DFT results

According to DFT-PBEsol, Li2TaNbO6 (space group R3) has a calculated Eg (direct) of 3.527 eV.

At the DFT-r2SCAN level, high tridymite (SiO2) (at 6 GPa) shows a calculated Eg (direct) of 6.112 eV. In the lab, SiO2 (P42/mnm) at ambient pressure shows an optical gap of 8.75 eV (single crystal, 290 K, optical absorption threshold).

According to HSE06@PBE, BaFCl (space group P4/nmm) has a calculated Eg (direct) of 6.782 eV.

According to DFT-PBE, Al3PAs2 (space group P3m1) (lattice fixed to that of Ga3PAs2) has a calculated Eg (direct) of 1.976 eV.